First-principles data

cubic FePtNi₆ (Fm3̄m, No. 225), -4.5% axial strain in the [111] direction / MACE-MPA-0 (machine-learned potential) / total energy per atom referenced to zero strain: 26.28 meV per atom / applied uniaxial stress (σ > 0 for tension): -15.96 GPa
cubic Pb₂SnZrO₆ (Fm3̄m, No. 225) / PBE / computed VBM–CBM gap: 2.47 eV
cubic BaSnO3 (Pm-3m), +1% uniaxial strain along [001], other dimensions held / GLLB-SC / me*: 0.22 m_0 [observed: BaSnO3 (cubic perovskite, Pm-3m): electron mass 0.36 m_e (film, 7.6e+20 carriers per cm³, degenerate n-type)]
rhombohedral Ba₂NdSbO₆ (R3̄, No. 148), -2.4% axial strain in the [0001] direction / CHGNet 0.3.0 (machine-learned potential) / volume: 16.2 A^3/atom [observed: unstrained Ba2NdSbO6 (Fm-3m): volume 15.59 Å³/atom (diffraction)]
NbMoRu2 (P4/mmm), +0.75% biaxial strain in the (100) plane / PBE / mean density of states in a window of roughly ±0.2 eV centred on EF: 1.116 states/eV per atom
orthorhombic ordered Sr₀.₅Ba₀.₅ZrO₃ (Amm2, No. 38) / PBE (remark: doubtful) / orientationally averaged effective hole mass (harmonic average): 1.340 m_0
Ti2SiO6 (C2), -3% uniaxial strain along [001] / PBEsol / unit cell dimension a: 9.034 Å / b: 5.614 Å / c-axis lattice parameter: 5.759 Å / theoretical density: 2.502 g cm⁻³ / avg. NN distance rNN: 1.711 Å / minimum distance from Ti to its nearest neighbors: 1.800 Å
cubic MgO₂ (Fm3̄m, No. 225) / PBE / mean density of states in a window of roughly ±0.2 eV centred on EF: 1.128 states/eV per atom / Fermi-surface average of vF: 3.785 10⁵ m/s / ΔE relative to R3̄m: 583.6 meV per atom
tetragonal ordered Sr₀.₅Ca₀.₅RuO₃ (P4/mmm, No. 123) / MACE-MPA-0 (machine-learned potential) / volume: 12.4 A^3/atom
GeSe, ultrathin sheet, both in-plane lattice constants changed by -0.5% / PBE+D3 / total energy per atom referenced to zero strain: 0.391 meV per atom / avg. in-plane σ2D (tension > 0): -0.213 N/m
rhombohedral ordered Hf₀.₄Ti₀.₆N (R3̄m, No. 166), -1% axial strain in the [0001] direction / PBE / computed VBM–CBM gap: 0.00 eV
tetragonal La₂WO₆ (I4̄2m, No. 121), +1% (001) biaxial strain / PBE / computed smallest valence-to-conduction band gap at the same k-point: 4.188 eV
TiO₂-II, -1% axial strain in the [010] direction / PBE / unit cell dimension a: 4.600 Å / b: 5.520 Å / c-axis lattice parameter: 4.940 Å / theoretical density: 4.229 g cm⁻³ / avg. NN distance rNN: 1.881 Å / minimum distance from Ti to its nearest neighbors: 1.881 Å [observed: TiO2 (Pbcn): a = 4.531, b = 5.501, c = 4.906 Å (powder, on the paper's own axes); unstrained TiO2 (columbite TiO2-II, Pbcn): density 4.33 g/cm³]
VMo3Ge4Si4 (Imm2), +1.2% biaxial strain in the (001) plane / SevenNet-0 (machine-learned potential) / volume: 14.5 A^3/atom
Ruddlesden-Popper Ba₂PbO₄ (I4/mmm, No. 139), under an applied pressure of 10 GPa / HSE06@PBE / computed smallest valence-to-conduction band gap at the same k-point: 3.331 eV
gamma-Si₃N₄ (Fd3̄m, No. 227) / PBE+D4 / volume: 8.3 A^3/atom [observed: Si3N4 (P63/m): volume 10.39 Å³/atom (150 K, diffraction)]